NaCrSe2 (space group R3m), (11-20) surface, 3.7 Å film / rMS-RPBEl / maximum atom-resolved spin moment: 3.168 μB
RbNiBr$_3$ (rubidium nickel tribromide) (space group P6$_3$/mmc), (10$\bar{1}$0) facet, slab thickness = 12.5 Å / HSE06 (remark: not the ground state) / maximum atom-resolved spin moment: 1.647 μB
Cr$_5$Ba$_5$O$_{14}$ (space group P$\bar{3}$m1) / r²SCAN (remark: not the ground state) / maximum atom-resolved spin moment: 2.387 μB; vs measured: ordered moment 1.4 μB (5-layer polytype, for Cr, 5 K, neutron powder diffraction)
GdCu2O4 (space group I41/a) / HISS / maximum atom-resolved spin moment: 6.957 μB
CuNiO2 (space group C2/m), (100) surface, 12.1 Å film / r²SCAN (remark: doubtful) / maximum atom-resolved spin moment: 1.558 μB / electronic density of states near the Fermi level (within about 0.2 eV): 0.209 states/eV per atom / spin polarization P close to the Fermi level: -28.94 %
RaMnTeO6 (space group P312) / r²SCAN / maximum atom-resolved spin moment: 2.640 μB
Y2Si2O7 (space group P21/m), Ta substituting for Y, 1 in 8 / r²SCAN (remark: doubtful: two programs disagree under PBEsol) / maximum atom-resolved spin moment: 1.061 μB
GdSI, sheet / r²SCAN / maximum atom-resolved spin moment: 6.999 μB
AgNaF$_4$ (space group Fmmm), Ca dopant on a Na site, site fraction 1/4 / r²SCAN / maximum atom-resolved spin moment: 0.146 μB
NaLi2CrO4 (space group I-42m) / r²SCAN / maximum atom-resolved spin moment: 0.839 μB
UKCsBr$_6$ (space group F$\bar{4}$3m) / MS-PBEl / maximum atom-resolved spin moment: 2.058 μB
CmCl$_3$ (space group P6$_3$/m), (0001) facet, slab thickness = 6.2 Å / GGA-PBEsol / maximum atom-resolved spin moment: 6.727 μB
CoSrNa$_2$O$_4$ (space group I$\bar{4}$), (100) facet, slab thickness = 11.4 Å / GGA-PBEsol / maximum atom-resolved spin moment: 1.879 μB
HoRbS$_2$ (space group R$\bar{3}$m) / TM (remark: not the ground state) / maximum atom-resolved spin moment: 3.885 μB
VKS$_2$O$_8$ (space group R$\bar{3}$) / r2SCAN+rVV10 / maximum atom-resolved spin moment: 1.671 μB
ordered W$_{0.8}$Mo$_{0.2}$S$_{1.4}$Se$_{0.6}$ (space group Cm), neutral W monovacancy (site 2 of 4), 30 atoms per supercell / r²SCAN / maximum atom-resolved spin moment: 0.101 μB